With SevenNet-l3i5 (machine-learned potential), we obtain for In2GaAlO6 (indium gallium aluminum oxide) (space group R3) a ΔEf of -2.0 eV atom⁻¹.
With LDA, we obtain for monoclinic titanium monoxide a mean density of states in a window of roughly ±0.2 eV centred on EF of 0.408 states/eV per atom.
With PBEsol, we obtain for Sn2FeNbO6 (tin iron niobium oxide) (space group P4/mmm) a magnetic moment per atom of 0.3 Bohr magnetons per atom.
Calculations on magnesium orthosilicate (Mg2SiO4) (space group Fd-3m) (-1% (001) biaxial strain) with PBEsol yield a crystallographic density Dx of 3.565 g/cm³, a mean nearest-neighbour distance of 1.782 Å, a shortest Mg nearest-neighbour distance of 2.048 Å, a largest Mg–ligand distance in the first coordination shell of 2.077 Å and an out-of-plane strain normal to (001) of 0.701 %. Experiment gives unstrained Mg2SiO4 (γ, ringwoodite, spinel, Fd-3m) a density of 3.559 g/cm³ (298 K).
With MS2, we obtain for B2 ruthenium monosilicide a volume of 12 Å³/atom.
Calculations on Sr2PbSnO6 (strontium lead tin oxide) (space group C2/m) (+3% (001) biaxial strain) with HSE06@PBE yield a theoretical direct gap Eg,dir of 1.665 eV.
Calculations on Mg2CdZn3O6 (space group Cm) with PBEsol yield a Debye temperature from elastic wave velocities of 386.9 K.
With SCAN, we obtain for Ta2ZnSi (tantalum zinc silicide) (space group Pmmm) a mean density of states in a window of roughly ±0.2 eV centred on EF of 0.413 states/eV per atom.
Calculations on MnBi2SnO6 (space group Cm) with HSE06 yield a maximum local spin moment of 4.046 μ_B.
Calculations on Ge7C (space group P-43m) with PBEsol yield a volume of 20 Å³/atom.
With WC, we obtain for intermetallic Mn2PtNi5 (space group Pmmm) (-1% uniaxial strain parallel to [100]) a theoretical electronic band gap of 0.0 eV.
Calculations on ordered Sc0.5In0.5N (space group R-3m) with PBEsol yield an effective mass of electrons of 0.69 m0.
Calculations on Al4TeSe2S (space group P3m1) with PBE+D3(BJ) yield a volume of 25 Å³/atom.
With PET-OMat-S+D3(BJ) (machine-learned potential), we obtain for InGa2Sb3 (indium gallium antimonide) (space group C222) a Debye temperature from elastic wave velocities of 217.1 K.
With GW (G0W0@PBE), we obtain for sinoite (disilicon dinitride oxide) a theoretical electronic band gap of 7.1 eV.
Calculations on a sheet of CdZnCl4 (+3% biaxial strain in its plane) with LDA yield an E_vac − E_VBM of 8.2 eV.
With r²SCAN+rVV10, we obtain for CoCuGeSi (space group Pmc21) a theoretical electronic band gap of 0.0 eV.
With B3LYP, we obtain for OsAs2 (osmium arsenide) (space group Pnnm) (using the FeAs2 cell parameters) a theoretical electronic band gap of 1.8 eV. Measurements on unstrained OsAs2 (C18, Pnnm) find a band gap of 0.9 eV.
With PET-OMAD-S (machine-learned potential), we obtain for GaGeSbTe4 (space group I-4m2) a ΔEf of 0.0 eV atom⁻¹.
With GW (G0W0@PBE), we obtain for ordered GaTe0.5Se0.5 (space group P-6m2) (pressure: 4 GPa) (remark: doubtful: the step to a band edge, which was taken from another method's bands, may not hold here) a theoretical direct gap Eg,dir of 0.911 eV. In the lab, GaTe0.5Se0.5 (alloy, monoclinic, C2/m) shows a band gap of 1.8 eV (nanostructure, photoluminescence).
Calculations on Ge2Bi2Te5 (space group R3m) (+1.5% biaxial strain in the (0001) plane) with PBE0 (remark: doubtful: the step to a band edge, which was taken from another method's bands, may not hold here) yield a theoretical electronic band gap of 0.7 eV.
With PBEsol, we obtain for intermetallic TiVMnFe (space group P4mm) a lattice parameter a of 2.881 Å, a c of 5.788 Å, a crystallographic density Dx of 7.247 g/cm³, a mean nearest-neighbour distance of 2.477 Å, a shortest Fe nearest-neighbour distance of 2.488 Å and a largest Fe–ligand distance in the first coordination shell of 3.002 Å.
Calculations on TiCoSi (titanium cobalt silicide) (space group P-62m) (+1.5% uniaxial strain parallel to [0001]) with PET-OMat-S (machine-learned potential) yield a volume of 13 Å³/atom.
With r²SCAN+D3(BJ), we obtain for HfTaSi2O8 (space group C2/m) a lattice parameter a of 14.54 Å, a unit-cell parameter b of 2.904 Å, a c of 6.926 Å, a crystallographic density Dx of 6.175 g/cm³, a mean nearest-neighbour distance of 1.768 Å and an angle β between the conventional lattice vectors a and c of 91.18 °.